DFT (r2SCAN) gives Zn7Mo15TcO52(PO4) (space group P1) (remark: the magnetic order is undecided) a net moment of 0.1 μB/atom.

hybrid DFT (HSE06) gives TlBa2AlS4 (space group Pnma) a computed least direct gap of 3.85 eV and a computed band gap with spin-orbit coupling of 3.51 eV.

hybrid DFT (HSE06) gives V2O5 (space group C2/m) a computed band gap of 3.2 eV. In experiments on V2O5 (orthorhombic alpha-V2O5, Pmmn), the optical gap is 2.47 eV (powder, UV-Vis absorption).

DFT (r2SCAN) gives Ti2RuBi (space group P4/nmm) a shear modulus of 23 GPa and a Young's modulus of 58 GPa.

r²SCAN (on a learned potential's structures, which DFT didn't relax again where its forces were small, with any size correction from that potential's own relaxations) predicts that RaSnO3 (space group P6_3/mmc) has a migration barrier for interstitial Cu along the easiest path of 2.49 eV.

a learned potential, on slabs that it relaxed and DFT didn't predicts that BaLaPd2 (space group Pmmn) has a mean surface energy of the equilibrium shape, from slabs that a learned potential relaxed and DFT didn't of 0.61 J/m², a share of the equilibrium shape on its main form of face, from slabs that a learned potential relaxed and DFT didn't of 49 %, a flatness of the equilibrium shape, from slabs that a learned potential relaxed and DFT didn't of 2.12, an elongation of the equilibrium shape, from slabs that a learned potential relaxed and DFT didn't of 1.01 and a sphericity of the equilibrium shape, from slabs that a learned potential relaxed and DFT didn't of 0.82.

r²SCAN+U predicts that VBO4 (space group P-43n) has a net moment of 0.0 μB/atom.

DFT (r2SCAN) gives Mg19Al6O28 (space group R-3m) (no spin) a volume of 9 Å³/atom.

DFT (r2SCAN) gives BaZnSiO4 (space group P6_3) a density of 4.70 g/cm³, an energy above competing phases of 10 meV/atom and a cohesive energy of 5.59 eV/atom.

HSE06, as a correction to r²SCAN+rVV10 gives a (1 1 2) slab of LiMnO4 (space group Cmcm) an ionisation energy by HSE06 of 9.05 eV and an electron affinity by HSE06 at the most stable face of 6.46 eV.

DFT (r2SCAN) gives a (2 0 -1) slab of Sc3Hf4N8 (space group C2/m) a surface energy of 1.4 J/m2.

DFT (r2SCAN) gives V14Cd3C7 (space group P-3m1) an energy of formation of -0.5 eV/atom.

DFT (r2SCAN) gives B2 FeCo (space group Pm-3m) a density of 8.34 g/cm³, an energy above competing phases of -21 meV/atom, a cohesive energy of 4.91 eV/atom and a states at Fermi level of 0.32 per eV per atom. Experiment gives FeCo (Pm-3m) a density of 8.2 g/cm³ (wairauite).

DFT (r2SCAN) predicts that KCu2PS4 (space group Pmn21) has an energy of formation of -0.6 eV/atom.

DFT (r2SCAN) gives WReAlSi (space group P4/nmm) a net moment of 0.0 μB/atom.

DFT (r2SCAN) predicts that a (1 0 0) slab of BaSrCu4O4 (space group I-4m2) has an ionization energy of 3.5 eV.

hybrid DFT (HSE06) predicts that BeAl2O4 (space group Imma) has a computed band gap of 7.0 eV. In experiments on BeAl2O4 (chrysoberyl, Pnma), the band gap is 9.0 eV (single crystal).

DFT (r2SCAN) gives Ca3Zn3Al10Te20 (space group P1) an energy of formation of -0.7 eV/atom.

DFT (r2SCAN) predicts that a (1 0 0) slab of orthorhombic perovskite CaZrO3 has an adsorption energy of whole H2 in r2SCAN of -0.09 eV.

DFT (r2SCAN) gives CaMgAl2Si2N6 (space group Pc) an energy of formation of -1.5 eV/atom.

r²SCAN+U gives HgV2O6 (space group C2/m) (element: O) an energy of a vacancy of O in a face of 2.73 eV.

hybrid DFT (HSE06) gives Ba12Sr5PtU6O36 (space group P-1) a net moment of 0.0 μB/atom.

a fit to the RPA's screening (on r²SCAN's bands) gives CdBe3Te4 (space group I-42m) an inverse range of the screening of 1.20 Å⁻¹.

r²SCAN+U predicts that Ni3V2O8 (space group Pmna) has an energy of formation of -1.9 eV/atom.